Computed values

tetragonal Al5Mg2 (space group I4/mmm, #139), Hg replacing Mg (Hg_{Mg}), 1 in 10 by DFT-r2SCAN → density of states within about 0.4 eV of the Fermi energy 0.350 states/eV per atom
ZrAl3-type TlPd3 (space group I4/mmm, #139) by DFT-PBEsol → a 4.101 Å, lattice constant c 15.33 Å; vs expt.: a = 4.117, c = 15.274 Å (D023)
trigonal TiS2 (space group P-3m1, #164), neutral interstitial H (H_{i}), 27-atom cell by GFN1-xTB (tight binding) (remark: doubtful: it relaxed to a cell whose proportions differ from the given one's by over 8%) → density of states within about 0.4 eV of the Fermi energy 0.556 states/eV per atom
orthorhombic Ge5Sn7 (space group Pmm2, #25) by rev-vdW-DF2 (remark: doubtful) → density of states within about 0.4 eV of the Fermi energy 0.111 states/eV per atom
rhombohedral In2SeS (space group R3m, #160) by PBE+D3 (remark: doubtful: it includes the strain energy of another functional's geometry) → formation energy per atom -0.58 eV atom⁻¹
tetragonal Ni3Fe2Ru (space group P4/mmm, #123), (110)-oriented surface, 3.5 Å film by PET-OMat-S (machine-learned potential) → surface energy 2.40 J m-2
alpha-cristobalite SiO2 (space group P43212), (001) surface, 5.2 Å film by DFT-r2SCAN → computed smallest direct gap 4.051 eV; vs expt.: bulk SiO2 (P42/mnm): optical gap = 8.75 eV (single crystal, 290 K, optical absorption threshold)
hexagonal CdCaGeP2 (space group P6_3mc, #186), (11-20)-oriented surface, 4.0 Å film by DFT-r2SCAN → conduction band minimum below the vacuum level 3.86 eV
trigonal GeSi4C (space group P3m1, #156) by DFT-r2SCAN (remark: doubtful: it includes the strain energy of another functional's geometry) → formation energy per atom 0.29 eV atom⁻¹
orthorhombic Zn3MgO4 (space group Amm2, #38) by DFT-PBEsol → computed band gap Eg 1.26 eV; vs expt.: Zn3MgO4 (alloy, P63mc): band gap = 3.83 eV (film, optical absorption)
triclinic Al6PAs3Sb2 (space group P1, #1), Ge replacing As (Ge_{As}) (site 3 of 3), 1 in 6 by DFT (LDA) (remark: doubtful: it includes the strain energy of another functional's geometry) → substitutional energy 1.40 eV
monoclinic ZnMg3O4 (space group C2/m, #12) by DFT-PBEsol → cell volume per atom 9.4 Å^3/atom
trigonal RbCsCl2 (space group P-3m1, #164), (10-10)-oriented surface, 12.0 Å film by DFT-PBEsol → E_vac − E_VBM 6.27 eV
orthorhombic Ni3CoSi8 (space group Cmmm, #65), neutral vacancy on the Ni sublattice (V_{Ni}) (site 2 of 2), 24-atom cell, from the pure elements by PET-OMat-S (machine-learned potential) → defect formation energy 2.64 eV
monoclinic TiGeSi (space group C2/c, #15), (001)-oriented surface, 10.8 Å film by PET-OMAD-S (machine-learned potential) → surface energy 1.80 J m-2
2H-ZnS, (11-20)-oriented surface, 7.6 Å film by DFT-PBEsol → computed band gap Eg 2.72 eV; vs expt.: bulk ZnS (2H, P63mc): band gap = 3.91 eV (2 K, gap at Gamma)
cubic BAs (space group F-43m, #216), (110)-oriented surface, 15.2 Å film by HSE06@PBE → E_vac − E_VBM 5.44 eV
cubic Mg8SiGe3 (space group Pm-3m, #221) by WC → formation energy per atom -0.27 eV atom⁻¹
NiCoPd (space group P3m1) by DFT-PBE → density of states within about 0.2 eV of the Fermi energy 1.244 states/eV per atom, Fermi-surface average of vF 2.954 10⁵ m/s, electron spin polarization in an energy window around EF -72.51 %, maximum local spin moment 1.946 μB
monoclinic Ga2O3, (110)-oriented surface, 12.0 Å film by PBE+D3(BJ) → conduction band minimum below the vacuum level 4.97 eV; vs expt.: Ga2O3 (C2/m): electron affinity = 4 eV
ZrTiN2 (space group P-6m2), neutral Ti vacancy, 36-atom cell, from the pure elements by DFT-PBE (remark: doubtful: it includes the strain energy of another functional's geometry) → defect formation energy 4.69 eV
In2BiSbTe6, neutral vacancy on the In sublattice (V_{In}) (site 2 of 2) in a sheet, 20-atom cell, from the pure elements by DFT-PBE → defect formation energy 1.43 eV
1T-TiSe2, 2D sheet, 2 layers by DFT (LDA) → E_vac − EF 5.57 eV
trigonal In3Ni2 (space group P-3m1, #164), (10-10)-oriented surface, 7.5 Å film by DFT (LDA) → density of states within about 0.2 eV of the Fermi energy 0.482 states/eV per atom
B1 ZnO, (110)-oriented surface, 7.5 Å film by PET-MAD-S 1.6 (machine-learned potential) → surface energy 1.81 J m-2
rhombohedral AgYF4 (space group R-3m, #166), Hf replacing Y (Hf_{Y}), 1 in 4 by DFT-PBE → computed max. energy gap near EF 2.069 eV, computed HOMO-LUMO energy gap ΔEHL 0.000 eV
tetragonal InSc2YN4 (space group I-4m2, #119), (100)-oriented surface, 9.2 Å film by PET-MAD-S 1.6 (machine-learned potential) → surface energy 1.13 J m-2
cubic Ge3N4 (space group I-43d, #220) by r²SCAN0 → computed max. energy gap near EF 4.531 eV, computed HOMO-LUMO energy gap ΔEHL 4.531 eV
trigonal TiSiC2 (space group P3m1, #156), (11-20)-oriented surface, 4.8 Å film by DFT-PBE → average nearest-neighbor distance ⟨dNN⟩ 1.889 Å, film thickness measured between the outermost atomic centers 3.418 Å, shortest interatomic distance d_min 1.794 Å
tetragonal PbGe3 (space group P-4m2, #115) by DFT-r2SCAN → density of states within about 0.4 eV of the Fermi energy 0.116 states/eV per atom
rhombohedral Al4P2AsSb (space group R3m, #160), (11-20)-oriented surface, 8.0 Å film by r²SCAN+rVV10 → surface energy 0.87 J m-2
tetragonal PbCuO2 (space group P4mm, #99), 2D sheet, 2 layers by rev-vdW-DF2 (remark: doubtful) → E_vac − EF 5.76 eV